Computed values

We ran SevenNet-l3i5+D3(BJ) (machine-learned potential) on trigonal InSiTe₃ (space group No. 162) and found that its V/N is 30.7 Å³ per atom.
When tetragonal Ga₂InCo₂Mn (space group No. 139) is calculated with r2SCAN (remark: doubtful), the V/N is 13.8 Å³ per atom.
We ran HSE06 on Ti2Ni3Al (space group P4/mmm) (on the lattice of Ti2Ru3Al) and found that its theoretical energy band gap is 0.00 eV.
When Ce2Fe3CoP4 (space group C222) is calculated with r2SCAN (remark: doubtful), the near-Fermi-level density of states (DOS, window half-width ≈ 0.4 eV) is 1.560 states/eV per atom.
When orthorhombic CuV₃ (space group No. 65) (at 20 GPa) is calculated with rSCAN, the near-Fermi-level density of states (DOS, window half-width ≈ 0.2 eV) is 0.787 states/eV per atom and the Fermi velocity averaged over the Fermi surface is 3.732 10⁵ m/s.
When MgZn4S4Se (space group R3m) is calculated with LC-ωPBE, the theoretical energy band gap is 7.61 eV.
When orthorhombic Na₃Ba₂CaP₂Bi (space group No. 38) is calculated with PBEsol (remark: doubtful), the low-frequency dielectric constant is 27.0.
We ran r2SCAN on CdAlSiN3 (space group P21) (+1.5% biaxial strain in the (100) plane) and found that its minimum optical phonon frequency ω_min at the Γ point (imaginary modes negative) is 111.7 cm⁻¹.
We ran GW (G₀W₀@HSE06) on Ruddlesden-Popper SnBa₂O₄ (space group No. 139) (-1% uniaxial strain along [001]) and found that its theoretical energy band gap is 5.14 eV.
We ran r2SCAN+D3(BJ)-ATM on CsNaMgO2 (space group C2/c) and found that its direction-averaged optical dielectric constant is 3.184 and its directionally averaged long-wavelength refractive index is 1.784.
We ran optB88-vdW on monoclinic AlCdCuS₃ (space group No. 8) (remark: doubtful) and found that its harmonic average of the effective mass of holes over crystal directions is 0.506 mₑ.
We ran GFN1-xTB (tight binding) on trigonal GeSiC (space group No. 156) (at 3 GPa) and found that its theoretical energy band gap is 0.00 eV.
When orthorhombic RhW (space group No. 51) (+1.2% biaxial strain in the (010) plane) is calculated with PBEsol, the V/N is 14.7 Å³ per atom.
When tetragonal AgPd₂Lu (space group No. 123) is calculated with PBEsol, the incompressibility is 140 GPa.
We ran r2SCAN on cubic Zn₃CuTe₄ (space group No. 215) (+2% biaxial strain in the (110) plane, other dimensions held) (remark: without LO-TO splitting) and found that its ω_max(Γ) is 168 cm⁻¹.
When TiAg2In (space group P2/m) (on the lattice of ZrAg2In) is calculated with LDA, the near-Fermi-level density of states (DOS, window half-width ≈ 0.2 eV) is 0.719 states/eV per atom and the Fermi velocity averaged over the Fermi surface is 3.437 10⁵ m/s.
When hexagonal TiTaSi (space group No. 189) is calculated with rev-vdW-DF2, the theoretical energy band gap is 0.00 eV.
We ran r2SCAN on monoclinic Lu₂Li₂STe₃ (space group No. 5) (remark: doubtful) and found that its harmonic average of the effective mass of holes over crystal directions is 1.817 mₑ.
We ran HSE06 on tetragonal TiYN (space group No. 129) and found that its theoretical energy band gap is 0.00 eV.
We ran LDA on r-BN and found that its V/N is 8.6 Å³ per atom. As measured, BN (F-43m) has a volume of 5.91 Å³/atom (diffraction).
We ran HISS on tetragonal Au₄Ta (space group No. 139) and found that its V/N is 17.4 Å³ per atom.
When WRh2Cu (space group I4/mmm) is calculated with MACE-MPA-0 (machine-learned potential), the Voigt–Reuss–Hill shear modulus is 102.7 GPa, the VRH-averaged elastic modulus E is 272.6 GPa, the elastic tensor component C11 is 360.6 GPa, the elastic tensor component C12 is 228.1 GPa, the elastic tensor component C13 is 216.4 GPa and the elastic tensor component C33 is 335.0 GPa.
When cubic Ga₄Ni₄NbTa₃ (space group No. 215) is calculated with SevenNet-l3i5 (machine-learned potential), the aggregate shear-wave velocity VS is 1.484 km s⁻¹ and the elastic-constant Debye temperature TD is 200.9 K.
When rhombohedral PbVO₂ (space group No. 166) (+2% uniaxial strain along [1-100]) is calculated with PBEsol, the unit-cell parameter a is 3.124 Å, the unit-cell parameter c is 20.61 Å, the crystal density is 8.471 g/cm^3, the ⟨dNN⟩ is 2.131 Å, the shortest O–neighbor distance in the first coordination shell is 2.014 Å and the distance from oxygen to the furthest atom in its first coordination sphere is 2.043 Å.
We ran HISS on rhombohedral Ga₂NP (space group No. 160) and found that its V/N is 15.3 Å³ per atom.
We ran PET-MAD-S 1.6 (machine-learned potential) on orthorhombic GaCuSeTe (space group No. 24) and found that its formation enthalpy is -0.45 eV atom⁻¹.
When HfNbV2C4 (space group Pmm2) is calculated with rev-vdW-DF2, the near-Fermi-level density of states (DOS, window half-width ≈ 0.2 eV) is 0.444 states/eV per atom.
We ran PBEsol on tetragonal MoK₂OF₅ (space group No. 107) and found that its maximum local spin moment is 0.503 Bohr magnetons.
We ran HSE06 on tetragonal NiRh₅ (space group No. 123) (+2% uniaxial strain along [001]) and found that its theoretical energy band gap is 0.00 eV.
We ran vdW-DF3-opt2 on L12 Al₃Ta and found that its minimum optical phonon frequency ω_min at the Γ point (imaginary modes negative) is 190.5 cm⁻¹.
We ran r2SCAN on orthorhombic BiLi₄RbCsSb (space group No. 25) (at 8 GPa) (remark: without LO-TO splitting) and found that its ω_max(Γ) is 473 cm⁻¹.
When orthorhombic GaZnBa (space group No. 44) is calculated with PBEsol, the formation enthalpy is -0.34 eV atom⁻¹.